compound	symmetry	case	theory	result	expt.
Co3AgRu3	I4mm	-	PET-OMat-S (machine-learned potential)	Hill-averaged shear modulus GH 85.98 GPa; Hill Young's modulus EH 222.8 GPa; stiffness matrix element C11 326.3 GPa; stiffness matrix element C12 80.56 GPa; stiffness matrix element C13 149.1 GPa; stiffness matrix element C33 229.4 GPa	-
C₄Ga₄Si	P6₃mc, no. 186	constrained to the Al₄SiC₄ lattice	r2SCAN meta-GGA	Hill-averaged shear modulus GH 136.1 GPa; Hill Young's modulus EH 337.5 GPa; stiffness matrix element C11 416.5 GPa; stiffness matrix element C12 147.1 GPa; stiffness matrix element C13 92.29 GPa	-
CsGaCl3	Pm-3m	started as Pm-3m	SevenNet-0 (machine-learned potential)	Hill-averaged shear modulus GH 13.72 GPa; Hill Young's modulus EH 35.20 GPa; stiffness matrix element C11 44.20 GPa; stiffness matrix element C12 18.42 GPa; stiffness matrix element C44 14.30 GPa; ν (Hill average) 0.283	-
O₂Se₂Sr₂Zr	I4/mmm, no. 139	-	r2SCAN meta-GGA	Hill-averaged shear modulus GH 51.24 GPa; Hill Young's modulus EH 125.7 GPa; stiffness matrix element C11 196.0 GPa; stiffness matrix element C12 79.50 GPa; stiffness matrix element C13 25.39 GPa	-
carbon dioxide	Cmce, no. 64	-	DFT-LDA	Hill-averaged shear modulus GH 6.85 GPa; Hill Young's modulus EH 17.96 GPa; energy relative to the Pbcn phase -5.24 meV atom⁻¹; ν (Hill average) 0.310	CO2 (Pa-3): Poisson's ratio 0.26 (80 K); CO2 (solid, Pa-3): Young's modulus 13.12 GPa (80 K)
SrCa3Ir2Ag2N2	Fmmm	-	SevenNet-0 (machine-learned potential)	Hill-averaged shear modulus GH 22.53 GPa; Hill Young's modulus EH 59.90 GPa; ν (Hill average) 0.329; longitudinal wave speed cL in a polycrystal 3.662 km/s; transverse acoustic velocity vT in polycrystalline form 1.848 km/s; elastic Debye temperature θD 223.4 K	-
CoFe₂Ni₅	Pmmm, no. 47	-	MEAM (force field)	Hill-averaged shear modulus GH 91.93 GPa; Hill Young's modulus EH 237.6 GPa; ν (Hill average) 0.292; longitudinal wave speed cL in a polycrystal 6.048 km/s; transverse acoustic velocity vT in polycrystalline form 3.276 km/s; elastic Debye temperature θD 485.8 K	-
full-Heusler Co₂FeGa	-	P = 6 GPa	SevenNet-0 (machine-learned potential)	Hill-averaged shear modulus GH 61.57 GPa; Hill Young's modulus EH 166.8 GPa; stiffness matrix element C11 227.0 GPa; stiffness matrix element C12 172.4 GPa; stiffness matrix element C44 105.1 GPa; ν (Hill average) 0.354	-
AgCl₅Na₄	Immm, no. 71	constrained to the KNa₄Cl₅ lattice	PET-OMAD-S+D3(BJ) (machine-learned potential)	Hill-averaged shear modulus GH 12.27 GPa; Hill Young's modulus EH 30.94 GPa; ν (Hill average) 0.261; longitudinal wave speed cL in a polycrystal 3.696 km/s; transverse acoustic velocity vT in polycrystalline form 2.101 km/s; elastic Debye temperature θD 246.2 K	-
AsHInRb	P6₃mc, no. 186	-	vdW-DF3-opt1	Hill-averaged shear modulus GH 18.89 GPa; Hill Young's modulus EH 46.79 GPa; stiffness matrix element C11 64.87 GPa; stiffness matrix element C12 26.62 GPa; stiffness matrix element C13 16.22 GPa	-
Al₅Rh	P4/mmm, no. 123	-	PET-OMat-S (machine-learned potential)	Hill-averaged shear modulus GH 35.29 GPa; Hill Young's modulus EH 94.01 GPa; stiffness matrix element C11 172.3 GPa; stiffness matrix element C12 54.86 GPa; stiffness matrix element C13 60.43 GPa; stiffness matrix element C33 144.5 GPa	-
Al₃CuRh₄	R3̄m, no. 166	-	PET-MAD-S 1.6 (machine-learned potential)	Hill-averaged shear modulus GH 102.3 GPa; Hill Young's modulus EH 259.9 GPa; stiffness matrix element C11 331.1 GPa; stiffness matrix element C12 125.0 GPa; stiffness matrix element C13 111.0 GPa; stiffness matrix element C33 339.0 GPa	-
Ag₃Al₂Sr	P6/mmm, no. 191	-	MACE-MPA-0 (machine-learned potential)	Hill-averaged shear modulus GH 25.45 GPa; Hill Young's modulus EH 66.04 GPa; stiffness matrix element C11 76.28 GPa; stiffness matrix element C12 34.48 GPa; stiffness matrix element C13 43.39 GPa; stiffness matrix element C33 103.4 GPa	-
Fe2Co4Pd	R3m	-	MACE-MPA-0 (machine-learned potential)	Hill-averaged shear modulus GH 58.43 GPa; Hill Young's modulus EH 157.3 GPa; stiffness matrix element C11 300.3 GPa; stiffness matrix element C12 131.0 GPa; stiffness matrix element C13 95.48 GPa; stiffness matrix element C33 294.4 GPa	-
ZrIn2Ga	I4/mmm	-	PET-OMat-S (machine-learned potential)	Hill-averaged shear modulus GH 56.79 GPa; Hill Young's modulus EH 139.4 GPa; stiffness matrix element C11 147.2 GPa; stiffness matrix element C12 79.72 GPa; stiffness matrix element C13 37.44 GPa; stiffness matrix element C33 164.1 GPa	-
Cl₆MgSr₂	C2/m, no. 12	-	rev-vdW-DF2	Hill-averaged shear modulus GH 14.67 GPa; Hill Young's modulus EH 37.58 GPa; ν (Hill average) 0.281	-
Hg₂Se₃Te₂Zn₃	Cm, no. 8	-	Stillinger-Weber (force field)	Hill-averaged shear modulus GH 24.10 GPa; Hill Young's modulus EH 63.97 GPa; ν (Hill average) 0.327; longitudinal wave speed cL in a polycrystal 3.736 km/s; transverse acoustic velocity vT in polycrystalline form 1.895 km/s; elastic Debye temperature θD 210.9 K	-
BaBiCa	P4/nmm, no. 129	-	PET-MAD-S 1.6 (machine-learned potential)	Hill-averaged shear modulus GH 16.48 GPa; Hill Young's modulus EH 40.78 GPa; stiffness matrix element C11 44.20 GPa; stiffness matrix element C12 15.97 GPa; stiffness matrix element C13 13.87 GPa; stiffness matrix element C33 58.52 GPa	-
O₁₂Sn₃SrTi₄	Amm2, no. 38	-	MACE-MPA-0+D3(BJ) (machine-learned potential)	Hill-averaged shear modulus GH 37.09 GPa; Hill Young's modulus EH 91.77 GPa; ν (Hill average) 0.237; longitudinal wave speed cL in a polycrystal 4.655 km/s; transverse acoustic velocity vT in polycrystalline form 2.733 km/s; elastic Debye temperature θD 375.8 K	-
MnFe3Ni8	Fmmm	-	MEAM (force field)	Hill-averaged shear modulus GH 74.63 GPa; Hill Young's modulus EH 196.5 GPa; ν (Hill average) 0.317; longitudinal wave speed cL in a polycrystal 5.744 km/s; transverse acoustic velocity vT in polycrystalline form 2.975 km/s; elastic Debye temperature θD 441.1 K	-
AgAuO₂Sn	C2/c, no. 15	-	MACE-MPA-0 (machine-learned potential)	Hill-averaged shear modulus GH 10.91 GPa; Hill Young's modulus EH 29.65 GPa; ν (Hill average) 0.358; longitudinal wave speed cL in a polycrystal 2.391 km/s; transverse acoustic velocity vT in polycrystalline form 1.124 km/s; elastic Debye temperature θD 145.0 K	-
CdO₂Pb₂S₂Zn	P3m1, no. 156	-	r2SCAN+rVV10	Hill-averaged shear modulus GH 24.20 GPa; Hill Young's modulus EH 65.23 GPa; stiffness matrix element C11 105.5 GPa; stiffness matrix element C12 57.24 GPa; stiffness matrix element C13 54.07 GPa	-
Ru2Co5	R-3m	-	SevenNet-0 (machine-learned potential)	Hill-averaged shear modulus GH 65.31 GPa; Hill Young's modulus EH 181.8 GPa; stiffness matrix element C11 428.1 GPa; stiffness matrix element C12 291.6 GPa; stiffness matrix element C13 160.5 GPa; stiffness matrix element C33 460.7 GPa	-
hexagonal indium nitride	-	-	DFT (PBEsol)	Hill-averaged shear modulus GH 53.95 GPa; Hill Young's modulus EH 142.8 GPa; stiffness matrix element C11 214.3 GPa; stiffness matrix element C12 106.3 GPa; stiffness matrix element C13 88.13 GPa; stiffness matrix element C33 221.5 GPa	C12 104 GPa (wurtzite, 300 K); InN (P63mc): C11 225 GPa (film, grazing-incidence inelastic x-ray scattering), C13 108 GPa (film, grazing-incidence inelastic x-ray scattering), C33 265 GPa (film, grazing-incidence inelastic x-ray scattering)
Co₆NiTi₅	Immm, no. 71	-	MACE-MPA-0 (machine-learned potential)	Hill-averaged shear modulus GH 61.66 GPa; Hill Young's modulus EH 165.0 GPa; ν (Hill average) 0.338; longitudinal wave speed cL in a polycrystal 5.955 km/s; transverse acoustic velocity vT in polycrystalline form 2.944 km/s; elastic Debye temperature θD 422.0 K	-
FeIn₃Zr₂	P6₃/mmc, no. 194	constrained to the Zr₂FeAl₃ lattice	MACE-MPA-0 (machine-learned potential)	Hill-averaged shear modulus GH 99.41 GPa; Hill Young's modulus EH 263.4 GPa; stiffness matrix element C11 378.6 GPa; stiffness matrix element C12 202.8 GPa; stiffness matrix element C13 181.2 GPa; stiffness matrix element C33 371.0 GPa	-
Ba₂BiSbZn	Cmc2₁, no. 36	-	PET-OMat-S (machine-learned potential)	Hill-averaged shear modulus GH 14.59 GPa; Hill Young's modulus EH 37.41 GPa; ν (Hill average) 0.282; longitudinal wave speed cL in a polycrystal 2.881 km/s; transverse acoustic velocity vT in polycrystalline form 1.587 km/s; elastic Debye temperature θD 156.0 K	-
NiCo2Ir2ZnGa2	P4mm	-	MACE-MPA-0 (machine-learned potential)	Hill-averaged shear modulus GH 73.93 GPa; Hill Young's modulus EH 196.6 GPa; stiffness matrix element C11 324.1 GPa; stiffness matrix element C12 91.65 GPa; stiffness matrix element C13 162.6 GPa; stiffness matrix element C33 245.5 GPa	-
Bi₂Ca₂CsK	P4mm, no. 99	-	PET-OMat-S (machine-learned potential)	Hill-averaged shear modulus GH 7.35 GPa; Hill Young's modulus EH 19.04 GPa; stiffness matrix element C11 31.21 GPa; stiffness matrix element C12 5.46 GPa; stiffness matrix element C13 10.67 GPa; stiffness matrix element C33 22.96 GPa	-
BiNa₅O₅	C2/m, no. 12	-	SevenNet-0 (machine-learned potential)	Hill-averaged shear modulus GH 35.69 GPa; Hill Young's modulus EH 88.76 GPa; ν (Hill average) 0.243; longitudinal wave speed cL in a polycrystal 4.992 km/s; transverse acoustic velocity vT in polycrystalline form 2.907 km/s; elastic Debye temperature θD 394.3 K	-
CuSnSb	F-43m	-	DFT-LDA	Hill-averaged shear modulus GH 15.44 GPa; Hill Young's modulus EH 43.53 GPa; stiffness matrix element C11 139.2 GPa; stiffness matrix element C12 50.93 GPa; stiffness matrix element C44 6.23 GPa; ν (Hill average) 0.410	-
vacancy-ordered double perovskite cesium tellurium chloride	-	-	DFT (PBEsol)	Hill-averaged shear modulus GH 6.18 GPa; Hill Young's modulus EH 15.63 GPa; stiffness matrix element C11 17.62 GPa; stiffness matrix element C12 7.73 GPa; stiffness matrix element C44 7.18 GPa	-